Calculated properties

crystal; symmetry; system; experiment; method; theoretical smallest valence-to-conduction band gap at the same k-point [eV]
monoclinic Sc2YN3; C2/m; -; -; revPBE; 0.630
ScTaO4; P-4m2; -; -; WC; 2.877
monoclinic MgCdZnO3; P21; +3% biaxial strain in the (001) plane; -; HSE06@PBE; 2.595
orthorhombic GeSi2O6; C222; -; -; DFT (LDA); 4.590
tetragonal LiLaTi2O6; P4/mmm; -; -; DFT-PBEsol; 2.122
rhombohedral Al4PAs3; R3m; -; -; DFT-PBEsol; 1.998
cubic KBH4; F-43m; -1% uniaxial strain along [110]; -; GW (G0W0@PBE); 9.610
wurtzite AlN; P63mc; at 5 GPa; AlN (2H, P63mc) at ambient pressure: band gap 6.2 eV (direct); hybrid DFT (HSE06); 5.775
PbBr2; -; free-standing 2D crystal, +4.8% biaxial strain in its plane; -; HSE06@PBE; 4.081
GeBr2; -; sheet; -; HSE06@PBE; 3.682
ferroelectric LiTaO3; R3c; -0.8% uniaxial strain along [0001]; unstrained LiTaO3 (R3c): smallest direct gap 4.9 eV (298 K); HSE06@PBE; 5.761
Hf2ZrS6; -; free-standing 2D crystal, -0.75% biaxial strain in its plane; -; HSEsol; 1.915
AlSb; -; -; smallest direct gap 2.3 eV (zincblende, 295 K, critical point E0, electroreflectance); GW (G0W0@PBEsol); 2.197
β-Si3N4; -; +1.5% shear strain between [11-20] and [1-100]; unstrained Si3N4 (γ, spinel, Fd-3m): band gap 5.05 eV (direct); HSE06@PBE; 6.032
monoclinic ZrSi5N8; Pm; -; -; DFT-PBEsol; 2.701
trigonal InGaP2; P3m1; -2.25% biaxial strain in the (10-10) plane; unstrained Ga0.5In0.5P (alloy, F-43m): band gap 1.85 eV (direct); HSE06@PBE; 1.306
monoclinic Sc2MgCdIn2O8; Pm; -; -; DFT-PBEsol; 1.784
triclinic Cs4H4Se3SO16; P1; +6.75% shear strain between [100] and [010]; -; HSE06@PBE; 5.760
Ge3Si3N8; Pm; -1.5% uniaxial strain along [100]; -; HSE06@PBE; 4.702
hexagonal CdSe; -; -; band gap 1.8 eV (295 K); GW (G0W0@PBEsol); 1.292
4H-ZnS; -; -3% biaxial strain in the (0001) plane; unstrained ZnS (4H, P63mc): band gap 3.85 eV; HSE06@PBE; 3.229
InSbSeTe2; -; free-standing 2D crystal, +0.5% biaxial strain in its plane; -; DFT-PBE; 0.694
RbAuC2N2; R-3; -0.8% biaxial strain in the (0001) plane; -; HSE06@PBE; 4.192
monoclinic Pb2SnO3; P21/m; -3.6% uniaxial strain along [100]; -; LDA (VWN); 1.835
LaYAl2O6; R32; -; -; PBE0@PBE; 7.435
PbAl2ZrO6; R32; -; -; HSE06@PBE; 4.279
tetragonal PbAl2HfO6; I-42m; at 20 GPa; -; HSE06@PBE; 4.232
monoclinic Ge2STe; Cm; -; -; HSE06@PBE; 0.797
M'-YTaO4; P2/c; +2% biaxial strain in the (010) plane; unstrained YTaO4 (C2/c): band gap 5.0 eV (transmittance); GLLB-SC; 6.924
monoclinic In3Ga4AlAs8; Pm; on the lattice of In3Ga4AlP8; -; HSE06+D3(BJ)-ATM; 1.445
SnS2; -; sheet; -; HSE06@PBE; 2.721
antifluorite Na2S; Fm-3m; -; -; GW (G0W0@PBE); 4.085